{"compound": "Ru₄GeSi", "space_group": "P-6m2, No. 187", "method": "AM05", "remark": "doubtful: it includes the strain energy of another functional's geometry", "heat of formation [eV atom⁻¹]": 0.0}
{"compound": "proustite silver thioarsenite", "measured": "optical gap = 2.01 eV (with the transitions taken as indirect, at an unstated temperature, from a Tauc plot)", "method": "r2SCAN", "calculated electronic band gap [eV]": 1.3}
{"compound": "TiWCo₄", "space_group": "F-43m, No. 216", "system": "(111)-plane biaxial strain: +2.25%, cell clamped out of plane", "method": "PBE", "net magnetic moment μ [μB per atom]": 0.3}
{"compound": "Ga4N3Sb", "space_group": "P3m1", "method": "rev-vdW-DF2", "average volume per atom [Å3/atom]": 15}
{"compound": "Ag11CuSn4", "space_group": "Amm2", "system": "+2.4% biaxial strain in the (001) plane", "method": "PBE", "calculated electronic band gap [eV]": 0.0}
{"compound": "MnFePt₆", "space_group": "P4/mmm, No. 123", "system": "under biaxial strain of +1% in the (001) plane", "method": "PBE", "strain along the (001) plane normal [%]": -1.148}
{"compound": "LiAlO₂ (lithium aluminum oxide)", "space_group": "P4₁2₁2, No. 92", "method": "PBE", "effective mass of electrons [m_0]": 0.46}
{"compound": "Ti3W2VN6", "space_group": "Amm2", "system": "at 2 GPa", "method": "PBE", "unit-cell edge length a [angstrom]": 5.341, "lattice constant b [angstrom]": 2.878, "lattice parameter c [angstrom]": 14.94, "ρ_calc [g/cm^3]": 9.342, "average nearest-neighbor distance ⟨d_NN⟩ [angstrom]": 2.111, "shortest bond length from N to its first coordination sphere [angstrom]": 2.091}